Computed values

formula  symmetry  theory  remark  formation energy per atom [eV atom⁻¹]  lab value
tetragonal Cd12Ge17B8O58  No. 81  rev-vdW-DF2  -  -1.8  -
monoclinic GeP  -  DFT-PBEsol  -  0.0  formation enthalpy -21 kJ/mol, or -0.11 eV/atom (298.15 K)
akimotoite (MgSiO3)  -  vdW-DF-cx  -  -2.9  formation enthalpy -1490 kJ/mol (ilmenite, 298 K)
monoclinic Li2WO6Te  No. 14  RPBE  -  -1.8  -
β-GaS  P63/mmc  BEEF-vdW  -  -0.7  formation enthalpy -50 kcal/mol, or -1.08 eV/atom (298 K)
hexagonal ZnCaOS  No. 186  vdW-DF3-opt2  -  -2.0  -
rock-salt VN  -  DFT-HSE06  -  -1.3  formation enthalpy -217.3 kJ/mol (B1)
L12 Rh3Zr  -  HSEsol  -  -0.9  -
BaIn2O4  P21/c  vdW-DF3-opt2  -  -2.1  -
rutile MnF2  -  rev-vdW-DF2  -  -2.4  formation enthalpy -795.5 kJ/mol (298 K)
antifluorite K2O  -  vdW-DF2  -  -1.4  formation enthalpy -363.2 kJ/mol, or -1.255 eV/atom (cubic, 298.15 K)
trigonal Bi2SrO6  No. 162  DFT-PBE  -  -1.3  -
B1 YSb  -  rVV10  -  -1.1  formation enthalpy -249.3 kJ/mol, or -1.292 eV/atom (powder, high-temperature direct synthesis calorimetry)
CsCl-type AlCo  -  revPBE  -  -0.6  formation enthalpy -108.4 kJ/mol, or -0.5616 eV/atom (B2)
monoclinic Li2CO3  -  PBE0  -  -2.0  formation enthalpy -1215.9 kJ/mol (298 K)
monoclinic W3Eu2O12  No. 15  PBE+D3  D3 may have made this false  -2.5  -
mixed-valence perovskite AuCsCl3  -  RPBE  -  -1.1  -
fluorite-type LuH2  No. 225  HSEsol  -  -0.8  formation enthalpy -208 kJ/mol
CoF2  P42/mnm  revPBE  -  -1.7  formation enthalpy -666 kJ/mol (tetragonal)
rock-salt EuSe  No. 225  LAK  -  -2.2  formation enthalpy -450.4 kJ/mol (298 K)
rock-salt SrS  No. 225  PET-MAD (a learned potential that was trained on r2SCAN), at its own relaxed structure and not DFT's  -  -2.5  formation enthalpy -473 kJ/mol, or -2.45 eV/atom (298 K, thermochemical tables)
SbSBr  Pnma  rVV10  -  -0.5  -
orthorhombic Ruddlesden–Popper Ni3La4O10  No. 64  r2SCANh  -  -2.8  -
cubic TaC  -  BEEF-vdW, with its ensemble's spread  -  -0.6  formation enthalpy -146.5 kJ/mol (298 K)